With r2SCAN meta-GGA, we obtain for orthorhombic B4 In1 Ti3 (Pmmm, orthorhombic) (on the lattice of Sc3InB4) an electron-phonon interaction constant lambda of 0.345 and a mean free path l_e of conduction electrons at 300 K of 5.315 nm.
With SevenNet-0 (machine-learned potential), we obtain for monoclinic Hg1 Mg1 Se1 Te1 (Cm, monoclinic) a G_Hill of 12.39 GPa, a Hill Young's modulus E_H of 33.58 GPa, a max. Γ phonon freq. (computed cell) of 255.3 cm-1, a ΔH_mix relative to MgHgSe₂ (Cm) and MgHgTe₂ (Cm) of -7.888 meV per atom, an isotropic Poisson ratio (VRH) of 0.355 and a longitudinal sound velocity v_l (polycrystalline) of 3.136 km/s.
With DFT-LDA, we obtain for rhombohedral Al3 Ga1 Nb2 (R3̄m, rhombohedral) a DOS near E_F (about ±0.2 eV) of 0.596 states/eV per atom.
With r2SCAN meta-GGA, we obtain for hexagonal C2 N3 Nb3 Ta2 (P6̄m2, hexagonal) (on the lattice of Ta2Mo3C2N3) an average nearest-neighbour interatomic distance of 2.190 angstrom and a ⟨d_NN⟩ (Nb site, 6-fold coordination) of 2.210 angstrom.
With DFT-LDA, we obtain for tetragonal Al1 Au6 Mo1 (P4/mmm, tetragonal) (remark: not the ground state) a DOS near E_F (about ±0.2 eV) of 0.886 states/eV per atom, a spin polarization near the Fermi level of 1.50 % and a maximum site-projected spin moment of 0.584 Bohr magnetons.
With r2SCAN meta-GGA, we obtain for L12 MnPd₃ (Pm3̄m, cubic) a volumetric mass density of 10.46 g/cm^3, an average nearest-neighbour interatomic distance of 2.759 angstrom, a lattice parameter along the a axis of 3.902 angstrom and a ⟨d_NN⟩ (Pd site, 12-fold coordination) of 2.759 angstrom.
With GAM, we obtain for KAgC2N2 (C2/m) an ε(0) of 3.4.
With HSE06 hybrid DFT, we obtain for tetragonal Ag2 Ge1 La1 Si1 (I4mm, tetragonal) (+1.2% biaxial strain in the (001) plane) an atomic volume of 20.6 Å³/atom.
With GGA-PBEsol, we obtain for tetragonal Al2 As1 In1 P2 (I4̄m2, tetragonal) (-3% biaxial strain in the (110) plane) an atomic volume of 22.1 Å³/atom.
Calculations on Ba3PbZr2O9 (P-3m1) with r2SCAN meta-GGA yield an electron effective mass m* of 0.65 mₑ.
Calculations on monoclinic Hg4 Se2 Sn1 Te3 (Cm, monoclinic) with PET-MAD-S 1.6 (machine-learned potential) yield a lowest optical phonon frequency at Γ (imaginary shown as negative) of -37.01 cm-1.
Calculations on orthorhombic C2 Ta2 Ti1 (Immm, orthorhombic) with HSE06 hybrid DFT yield a Θ_D (elastic) of 476.1 K.
With MEAM (force field), we obtain for monoclinic nickel trialuminide (C2/m, monoclinic) (-1% uniaxial strain along [100]) (remark: doubtful: it relaxed to a cell whose proportions differ from the given one's by over 8%; without LO-TO splitting) a highest phonon wavenumber at q = 0 (without LO–TO splitting) of 387 cm-1.
With GGA-PBEsol, we obtain for tetragonal Ag1 Hg2 Te4 Tl1 (I4̄2m, tetragonal) a G_Hill of 13.34 GPa, a Hill Young's modulus E_H of 36.15 GPa, a C11 of 51.42 GPa, a C12 of 36.49 GPa, a C13 of 36.36 GPa and a C33 of 51.95 GPa.
With r2SCAN meta-GGA, we obtain for trigonal B2 Ga1 N1 P2 (P3m1, trigonal) a transverse elastic wave velocity in the polycrystal of 5.982 km/s and a Θ_D (elastic) of 862.0 K.
With mBEEF, we obtain for tetragonal Br1 Li2 N3 (P4/mbm, tetragonal) an electron effective mass m* of 0.79 mₑ.
Calculations on rock salt cadmium monosulfide (+2% biaxial strain in the (111) plane) with r2SCAN meta-GGA yield a theoretical E_g^dir of 1.962 eV. When unstrained CdS (P63mc) is measured, the band gap is 2.42 eV.
Calculations on HgCd4Se4Te (Imm2) (on the lattice of HgZn4Se4Te) with HSE06 hybrid DFT yield a lowest optical phonon frequency at Γ (imaginary shown as negative) of -32.55 cm-1.
With LC-ωPBE, we obtain for trigonal Al2 Ge2 O8 Sr1 (P3̄, trigonal) a theoretical bandgap energy of 11.45 eV.
With r2SCAN meta-GGA, we obtain for tetragonal As4 Be2 Ge1 Sn1 (I4̄, tetragonal) (+1% biaxial strain in the (001) plane) a theoretical E_g^dir of 1.220 eV.
With PBEsol+D3, we obtain for rhombohedral Al1 Na1 Se2 (R3̄m, rhombohedral) a lowest optical phonon frequency at Γ (imaginary shown as negative) of 123.9 cm-1.
With DD-r²SCANH, we obtain for orthorhombic Al1 N2 Sc1 (Pmc2₁, orthorhombic) (-0.75% uniaxial strain along [010]) a theoretical E_g^dir of 3.891 eV.
With PET-OMat-S (machine-learned potential), we obtain for tetragonal Ag2 Al1 Cu2 In1 Ti2 (P4̄m2, tetragonal) a C44 of 67.97 GPa, an isotropic Poisson ratio (VRH) of 0.363, a longitudinal sound velocity v_l (polycrystalline) of 4.614 km/s, a transverse elastic wave velocity in the polycrystal of 2.140 km/s and a Θ_D (elastic) of 284.4 K.
With rev-vdW-DF2, we obtain for orthorhombic Pt1 Si1 Y2 (Amm2, orthorhombic) a DOS near E_F (about ±0.2 eV) of 0.612 states/eV per atom and a Fermi-surface average of v_F of 3.201 10⁵ m/s.